First-principles data

We ran DFT-HSE06 on tetragonal CaYAlO4 (I4mm) and found that its calculated bandgap is 5.14 eV.

We ran DFT-r2SCAN on Ni5Cu4Be4Ge (P4/mmm) and found that its calculated bandgap is 0.00 eV.

We ran an optimally tuned hybrid with spin-orbit coupling on rhombohedral TlCu3In6GeSe13 (R3) and found that its calculated bandgap is 1.62 eV.

We ran DFT-HSE06 on cubic Ge(BO3)Cl (P2_13) and found that its calculated bandgap is 6.63 eV.

We ran r2SCAN+rVV10 on Tl2Hg3S4 (C2/c) and found that its calculated bandgap is 1.77 eV. Measurements on Tl2Hg3S4 (C2/c) find an optical gap of 2.05 eV (at an unstated temperature).

We ran DFT-HSE06 on trigonal Cu2ZnTiTe4 (P3_1) and found that its calculated bandgap is 1.94 eV.

When tetragonal CuHg2GaS4 (I-4) is calculated with DFT-HSE06, the calculated bandgap is 0.98 eV.

We ran DFT-r2SCAN on orthorhombic InHf2O4N (Cmcm) and found that its calculated bandgap is 3.45 eV.

When trigonal InAl2F9 (P321) is calculated with DFT-HSE06, the calculated bandgap is 7.85 eV.

When orthorhombic LiAg2VS4 (Pmn2_1) is calculated with DD-r2SCANH with spin-orbit coupling, the calculated bandgap is 1.62 eV.

We ran DFT-HSE06 on rhombohedral Cs6MgTl6Ge6 (R-3) and found that its calculated bandgap is 1.17 eV.

When Al2SbAs (I-42d) is calculated with DFT-HSE06, the calculated bandgap is 1.84 eV.